Simulation summary

[DD-r2SCANH] tetragonal Na2AlBO4 (#82): calculated band-gap energy = 8.65 eV
[SevenNet-l3i5 (machine-learned potential)] cubic RhBiSe (#198): volume = 21.7 Å3/atom
[PET-OMat-S (machine-learned potential)] orthorhombic La3Pt2Ge2 (#71): min. optical phonon freq. at Γ (imag. as negative) = 27.62 cm⁻¹
[r2SCAN] Co2Ti3O8 (C2/m): theoretical density = 4.622 g/cm3, average nearest-neighbor distance = 1.937 Å, unit-cell parameter a = 9.443 Å, lattice parameter b = 5.898 Å, c-axis length = 5.043 Å, angle between the a and c axes of the conventional cell = 94.84 °
[rVV10] C3H7NO2 (P-1), at 2 GPa: volume = 7.7 Å3/atom; vs measured: C3H7NO2 (P-1) at ambient pressure: volume = 9.91 Å³/atom (diffraction)
[r2SCAN] YTi2S4I (P4/mmm), -3% biaxial strain in the (001) plane: out-of-plane strain ε_⊥ for the (001) orientation = 4.091 %
[r2SCAN] monoclinic CaIn2SiO6 (#9), at 4 GPa: conduction-band effective mass = 0.37 m0
[HSE06] tetragonal Sr3AsClBr2 (#123), +0.5% biaxial strain in the (001) plane: conduction-band effective mass = 0.41 m0